HSE06@PBE gives W2S3Te [Pmc21] (-2.4% uniaxial strain along [100]) a calculated VBM–CBM gap of 1.25 eV.

GFN1-xTB (tight binding) gives In5P2As2Sb [R3m, #160] (remark: without LO-TO splitting) an ω_max(Γ) of 335 cm^-1.

SevenNet-l3i5 (machine-learned potential) predicts that HfZrCN [P4/mmm, #123] has a lowest optical phonon frequency at Γ (imaginary shown as negative) of 154.9 cm^-1.

GGA-PBE predicts that Cd2YKCl8 [Cm, #8] has a hole effective mass (harmonic mean over directions) of 3.791 m0.

GGA-PBEsol predicts that LaMn2Si2 [I4/mmm] (-3% biaxial strain in the (001) plane) has a magnetization M of 0.64 Bohr magnetons per atom. When unstrained LaMn2Si2 (ThCr2Si2 type, I4/mmm) is measured, the saturation moment per atom is 0.616 μB (powder, 4.2 K, at 20 kOe, Faraday method).

CHGNet 0.3.0 (machine-learned potential) gives MnBaSb2 [I4/mmm, #139] (biaxial ε_∥ = -1.2%, (100) plane) a mean atomic volume of 30.3 Å³ per atom. In the lab, unstrained MnBaSb2 (I4/mmm) shows a volume of 31.22 Å³/atom (diffraction).

LDA gives Sn2InAgLi4 [R-3m, #166] (uniaxial strain ∥ [11-20]: +0.75%) a N(E) within ~0.2 eV of E_F of 0.331 states/eV per atom.

GGA-PBE predicts that ordered Mg0.5Zn0.5O [R-3m, #166] (+1.5% biaxial strain parallel to (0001), zero out-of-plane strain) has a lowest optical phonon frequency at Γ (imaginary shown as negative) of 137.3 cm^-1.

LDA gives a free-standing 2D crystal of SnHfS4 an E_vac − E_VBM of 6.75 eV.

HSE06@PBE predicts that M-type TaYO4 has a calculated VBM–CBM gap of 5.89 eV. In the lab, it shows an optical gap of 5.0 eV (single crystal, absorption edge from Tauc plots of polarized transmittance).

MACE-MPA-0 (machine-learned potential) predicts that Al7Cu4Ni [Pmmm, #47] (remark: without LO-TO splitting) has an ω_max(Γ) of 439 cm^-1.

LDA gives AlGaNP [Pmm2, #25] (biaxial ε_∥ = +1%, (001) plane) a strain energy E_s of 1.571 meV per atom and an average in-plane normal stress (+ tensile, − compressive) of 1.718 GPa.

PET-OMat-S (machine-learned potential) predicts that Sn2NiCuAg4 [Pm, #6] (biaxial ε_∥ = +1.6%, (100) plane) has a mean atomic volume of 17.7 Å³ per atom.

rev-vdW-DF2 predicts that Mo3WSe2Te6 [Pm, #6] (biaxial ε_∥ = +1%, (001) plane) has a strain energy E_s of 2.286 meV per atom and an average in-plane normal stress (+ tensile, − compressive) of 1.570 GPa.

GGA-PBE gives zincblende GaN (biaxial ε_∥ = +2.4%, (001) plane) a strain energy E_s of 9.945 meV per atom and an average in-plane normal stress (+ tensile, − compressive) of 5.423 GPa.

PET-MAD-S 1.6 (machine-learned potential) gives Cd6SeTe5 [Cm] a formation enthalpy of -0.61 eV per atom.

GGA-PBE gives Sc3Y2N5 [C2/m, #12] (uniaxial strain ∥ [100]: +0.8%) a calculated VBM–CBM gap of 0.00 eV.

MACE-MPA-0+D3(BJ) (machine-learned potential) gives Cd4Mg2Se3Te3 [P3m1, #156] a polycrystalline shear modulus in the Voigt-Reuss-Hill approximation of 12.10 GPa, an E_Hill of 33.04 GPa, a C11 of 59.16 GPa, a C12 of 36.08 GPa, a C13 of 28.82 GPa and a C33 of 63.09 GPa.

SevenNet-l3i5 (machine-learned potential) predicts that ZnMgSi2O6 [R3, #146] has a polycrystalline shear modulus in the Voigt-Reuss-Hill approximation of 91.54 GPa, an E_Hill of 235.9 GPa, a C11 of 398.0 GPa, a C12 of 151.3 GPa, a C13 of 73.94 GPa and a C33 of 309.0 GPa.

revPBE gives NbTa2N3 [P-62m, #189] a formation enthalpy of -1.23 eV per atom.

GGA-PBEsol predicts that ordered Si0.25Ge0.75C [P-43m, #215] (biaxial ε_∥ = -3%, (111) plane) (remark: without LO-TO splitting) has an ω_max(Γ) of 836 cm^-1.

HSE06@PBE gives NbNO [I41md] (-1% uniaxial strain along [110]) a calculated minimum direct energy gap of 2.837 eV. As measured, NbNO (P21/c) has an optical gap of 2.1 eV (at an unstated temperature, on a film).

GGA-PBEsol predicts that NbTi2CN2 [Immm, #71] has a formation enthalpy of -1.45 eV per atom.

GGA-PBE predicts that Nb5TaC2N4 [C2/m, #12] (biaxial ε_∥ = -1.6%, (010) plane) has a mean atomic volume of 10.8 Å³ per atom.